BaCaFe [P21/m]; r2SCAN; calculated density 3.399 g/cm^3; avg. NN distance r_NN 2.930 angstrom; a-axis length 6.347 angstrom; lattice parameter b 4.215 angstrom; lattice constant c 8.691 angstrom; β (conventional cell) 101.5 deg
Zr-Sc-Ru-Pt compound Zr3Sc3Ru2Pt4 [I4/mmm, #139]; r2SCAN; calculated density 10.85 g/cm^3; avg. NN distance r_NN 2.830 angstrom; a-axis length 4.611 angstrom; lattice constant c 20.03 angstrom; average distance d_avg from Sc to the 8 nearest atoms 2.846 angstrom; average distance d_avg from Zr to the 8 nearest atoms 2.847 angstrom
Bi2OSe2 [C2/m, #12]; r2SCAN+D3(BJ); calculated density 7.768 g/cm^3; avg. NN distance r_NN 2.476 angstrom; a-axis length 11.41 angstrom; lattice parameter b 4.194 angstrom; lattice constant c 10.85 angstrom; β (conventional cell) 102.9 deg
Cd2KCsCl4Br2 [I4/mmm, #139]; r2SCAN; calculated density 3.841 g/cm^3; avg. NN distance r_NN 2.861 angstrom; a-axis length 7.400 angstrom; lattice constant c 11.03 angstrom; average distance d_avg from Cs to the 12 nearest atoms 3.767 angstrom; average distance d_avg from K to the 12 nearest atoms 3.767 angstrom
Sr2In2O5 [I-42m]; r2SCAN; calculated density 5.558 g/cm^3; avg. NN distance r_NN 2.162 angstrom; a-axis length 5.441 angstrom; lattice constant c 9.788 angstrom; mean bond length between the Sr site and its 6 nearest neighbours 2.580 angstrom
Ga3AlN4 [P-43m], +0.8% uniaxial strain along [001]; r2SCAN; calculated density 5.414 g/cm^3; avg. NN distance r_NN 1.916 angstrom; shortest N–neighbor distance in the first coordination shell 1.893 angstrom; d_max from N to its first coordination shell 1.953 angstrom; mean lateral strain ε_lat -0.280 %
ordered Sn0.5Ge2.5C [Cmm2, #35]; r2SCAN; calculated density 5.797 g/cm^3; avg. NN distance r_NN 2.192 angstrom; a-axis length 7.324 angstrom; lattice parameter b 7.415 angstrom; lattice constant c 5.336 angstrom; mean bond length between the C site and its 4 nearest neighbours 2.150 angstrom
Ti-Rh-Cu compound Ti4RhCu [P4/mmm, #123]; r2SCAN; calculated density 6.480 g/cm^3; avg. NN distance r_NN 2.680 angstrom; a-axis length 3.012 angstrom; lattice constant c 10.11 angstrom; mean bond length between the Rh site and its 8 nearest neighbours 2.667 angstrom
BaMgAu2Zn2 [P-3m1]; r2SCAN; calculated density 8.442 g/cm^3; avg. NN distance r_NN 2.825 angstrom; a-axis length 4.525 angstrom; lattice constant c 7.612 angstrom; mean bond length between the Zn site and its 7 nearest neighbours 2.772 angstrom
Ru-Rh-Ni compound Ru2RhNi [P2/m, #10]; r2SCAN; calculated density 11.67 g/cm^3; avg. NN distance r_NN 2.626 angstrom; a-axis length 4.534 angstrom; lattice parameter b 2.650 angstrom; lattice constant c 4.561 angstrom; β (conventional cell) 109.2 deg
Hg6S5Se [P31m]; r2SCAN; calculated density 7.501 g/cm^3; lattice constant c 6.896 angstrom; mean bond length between the Hg site and its 4 nearest neighbours 2.586 angstrom
Nb-Ti compound NbTi2 [Fd-3m, #227]; r2SCAN; calculated density 5.922 g/cm^3; avg. NN distance r_NN 2.807 angstrom; a-axis length 7.508 angstrom; mean bond length between the Ti site and its 6 nearest neighbours 2.654 angstrom
tin scandium telluride Sn2Sc2Te5 [P-3m1, #164]; r2SCAN+rVV10; calculated density 5.735 g/cm^3; avg. NN distance r_NN 2.996 angstrom; a-axis length 4.281 angstrom; lattice constant c 17.61 angstrom; mean bond length between the Sc site and its 6 nearest neighbours 2.974 angstrom
PbGeP2 [I-42d, #122]; r2SCAN; calculated density 5.924 g/cm^3; avg. NN distance r_NN 2.482 angstrom; a-axis length 6.774 angstrom; lattice constant c 8.352 angstrom; mean bond length between the Pb site and its 4 nearest neighbours 2.955 angstrom
SnCdAgCuS2Te2 [C2, #5]; r2SCAN; calculated density 5.528 g/cm^3; avg. NN distance r_NN 2.469 angstrom; a-axis length 8.472 angstrom; lattice parameter b 11.82 angstrom; lattice constant c 5.997 angstrom; β (conventional cell) 133.8 deg
ordered Ge0.2Si0.8C [I-4m2, #119]; r2SCAN; calculated density 3.827 g/cm^3; avg. NN distance r_NN 1.897 angstrom; a-axis length 3.110 angstrom; lattice constant c 21.98 angstrom; mean bond length between the Ge site and its 4 nearest neighbours 1.956 angstrom
Ti-Sn compound TiSn2 [Fddd, #70]; r2SCAN; calculated density 7.555 g/cm^3; avg. NN distance r_NN 2.863 angstrom; a-axis length 5.567 angstrom; lattice parameter b 9.379 angstrom; lattice constant c 9.609 angstrom; mean bond length between the Sn site and its 10 nearest neighbours 3.062 angstrom
Co-Rh-Pd compound CoRh2Pd [I-4m2, #119]; r2SCAN; calculated density 11.22 g/cm^3; avg. NN distance r_NN 2.681 angstrom; a-axis length 3.792 angstrom; lattice constant c 7.642 angstrom; mean bond length between the Pd site and its 12 nearest neighbours 2.688 angstrom
cubic Rb2TeBr6; r2SCAN; calculated density 4.032 g/cm^3; avg. NN distance r_NN 2.964 angstrom; a-axis length 10.86 angstrom; mean bond length between the Rb site and its 12 nearest neighbours 3.840 angstrom [experiment: a = 10.713 Å (X-ray diffraction)]
cubic In2O3, (001) in-plane biaxial strain of +2.4%; r2SCAN; calculated density 6.879 g/cm^3; avg. NN distance r_NN 2.156 angstrom; shortest In–neighbor distance in the first coordination shell 2.150 angstrom; d_max from In to its first coordination shell 2.248 angstrom; ε_⊥ (normal to the (001) plane) -2.428 % [experiment: unstrained In2O3 (D5_3, Ia-3): density = 7.179 g/cm³]
ScSb3Ga4O12 [P2, #3]; HSE06; calculated density 5.594 g/cm^3; avg. NN distance r_NN 1.888 angstrom; a-axis length 4.961 angstrom; lattice parameter b 9.985 angstrom; lattice constant c 5.283 angstrom; β (conventional cell) 92.17 deg
chalcopyrite SnZnAs2; r2SCAN; calculated density 5.482 g/cm^3; avg. NN distance r_NN 2.505 angstrom; a-axis length 5.864 angstrom; lattice constant c 11.77 angstrom; mean bond length between the As site and its 4 nearest neighbours 2.544 angstrom [experiment: density = 5.53 g/cm³ (298 K, pycnometry), a = 5.851, c = 11.704 Å (chalcopyrite, 298 K)]
titanium aluminum carbide TiAlC2 [P-6m2, #187]; r2SCAN; calculated density 3.496 g/cm^3; avg. NN distance r_NN 2.051 angstrom; a-axis length 3.553 angstrom; lattice constant c 4.296 angstrom; mean bond length between the Ti site and its 4 nearest neighbours 2.075 angstrom
TlO3Cl [R3m]; r2SCAN; calculated density 5.659 g/cm^3; avg. NN distance r_NN 1.793 angstrom; a-axis length 6.036 angstrom; mean bond length between the Tl site and its 19 nearest neighbours 3.384 angstrom [experiment: density = 5.5 g/cm³ (trigonal), a = 6.061, c = 8.149 Å (KBrO3 type)]